Calculated properties

Task: estimate the r2SCAN meta-GGA result for pyrite-type germanium(IV) oxide.
Answer: incompressibility 282 GPa
Experiment gives GeO2 (rutile, P42/mnm) a bulk modulus of 258 GPa (K' assumed 7).

Task: estimate the LDA (VWN) result for PtLi2Cu4 intermetallic (No. 139).
Answer: average DOS within approximately ±0.2 eV of the Fermi level 0.272 states/eV per atom

Q: What does DFT (PBEsol) give for Mg8Cu2AlZn intermetallic (No. 89) (+1% uniaxial strain along [001], other dimensions held)?
A: The average DOS within approximately ±0.4 eV of the Fermi level is 0.366 states/eV per atom, the E_strained − E_unstrained is 0.536 meV atom⁻¹ and the axial stress under uniaxial loading (tensile positive) is 1.021 GPa.

Q: What does r2SCAN meta-GGA give for CdCN2 (I-42d) (+1.5% biaxial strain in the (100) plane, other dimensions held) (remark: without LO-TO splitting)?
A: The maximum zone-center phonon frequency (no LO-TO splitting) is 2055 1/cm.

Q: What does DFT (PBEsol) give for iron monoaluminide (No. 221)?
A: The average DOS within approximately ±0.2 eV of the Fermi level is 1.109 states/eV per atom, the mean magnitude of the group velocity on the Fermi surface is 3.155 10⁵ m/s, the degree of spin polarisation around E_F is -72.11 % and the largest local magnetic moment (spin contribution) is 0.734 μ_B.
When it is measured, the ordered moment is 0 μB (for Fe).

Q: What does OFR2 give for the yttrium cobalt phosphide YCo2P2 (No. 139)?
A: The heat of formation is -1.1 eV/atom.

Q: What does DFT (PBEsol) give for Co2Pt2Al intermetallic (No. 12)?
A: The average DOS within approximately ±0.2 eV of the Fermi level is 0.930 states/eV per atom, the degree of spin polarisation around E_F is -50.70 %, the arithmetic mean of the Voigt and Reuss shear moduli is 76.35 GPa, the E_Hill is 205.4 GPa, the largest local magnetic moment (spin contribution) is 1.544 μ_B and the Poisson's ratio (Hill) is 0.345.

Task: estimate the SCAN result for ClGaSe (No. 11) (remark: doubtful: it includes the strain energy of another functional's geometry).
Answer: heat of formation -0.9 eV/atom

Task: estimate the HISS result for Fe4HfSi3 (P4/mmm) (remark: without LO-TO splitting).
Answer: maximum zone-center phonon frequency (no LO-TO splitting) 486 1/cm

Q: What does MACE-MPA-0 (machine-learned potential) give for the iron lead germanide Fe3PbGe2 (No. 187)?
A: The lowest optical phonon frequency at Γ (imaginary shown as negative) is 96.39 1/cm.

Task: estimate the OFR2 result for Mg2Sc2Ni (I4/mmm) (+2% biaxial strain in the (001) plane).
Answer: volume per atom 20 A^3/atom

Q: What does HSE06 hybrid DFT give for TaMo5 intermetallic (No. 10) (+1% uniaxial strain along [100])?
A: The average DOS within approximately ±0.2 eV of the Fermi level is 0.395 states/eV per atom, the E_strained − E_unstrained is 1.380 meV atom⁻¹ and the axial stress under uniaxial loading (tensile positive) is 3.127 GPa.